{"formula": "Mn4GaAlC2", "sg": "P-6m2", "xc": "MACE-MPA-0 (machine-learned potential)", "volume [Å³ per atom]": 10.9}
{"formula": "hexagonal diamond Si", "sg": "P63/mmc", "case": "+4.5% biaxial strain in the (0001) plane", "xc": "MACE-MPA-0 (machine-learned potential)", "volume [Å³ per atom]": 22.2, "experiment": "unstrained Si (Fd-3m): volume 20.02 Å³/atom (298 K, diffraction)"}
{"formula": "BaHfZn2", "sg": "P4/mmm", "case": "-1% uniaxial strain along [110]", "xc": "GGA-PBEsol", "volume [Å³ per atom]": 22.4}
{"formula": "V2WMoTe8", "sg": "P3m1", "case": "+0.5% biaxial strain in the (0001) plane", "xc": "rev-vdW-DF2", "volume [Å³ per atom]": 25.4}
{"formula": "LiAgGeS3", "sg": "P21", "xc": "PET-OMat-S (machine-learned potential)", "volume [Å³ per atom]": 21.8}
{"formula": "Ba2TiSnO6", "sg": "P4/mmm", "case": "+0.8% biaxial strain in the (001) plane", "xc": "GGA-PBEsol", "volume [Å³ per atom]": 13.5}
{"formula": "Mg3Zn2CdS3Se3", "sg": "P31m", "case": "-1.2% uniaxial strain along [0001]", "xc": "GGA-PBEsol", "volume [Å³ per atom]": 23.3}
{"formula": "Pd2SiGe", "sg": "P21", "xc": "PET-MAD-S 1.6 (machine-learned potential)", "volume [Å³ per atom]": 15.1}
{"formula": "W2MoReS8", "sg": "P3m1", "case": "-0.8% biaxial strain in the (11-20) plane", "xc": "GFN1-xTB (tight binding)", "remark": "doubtful: it relaxed to a cell whose proportions differ from the given one's by over 8%", "volume [Å³ per atom]": 17.1}
{"formula": "CaPtO3", "sg": "Cmcm", "case": "at 4 GPa", "xc": "MACE-MPA-0 (machine-learned potential)", "volume [Å³ per atom]": 11.5, "experiment": "CaPtO3 (Cmcm) at ambient pressure: volume 11.40 Å³/atom (diffraction)"}
{"formula": "PbCaSb4O12", "sg": "P-31m", "case": "-2% uniaxial strain along [1-100]", "xc": "GGA-PBEsol", "volume [Å³ per atom]": 13.9}
{"formula": "WReO6", "sg": "P4/mmm", "xc": "MACE-MPA-0 (machine-learned potential)", "volume [Å³ per atom]": 14.0}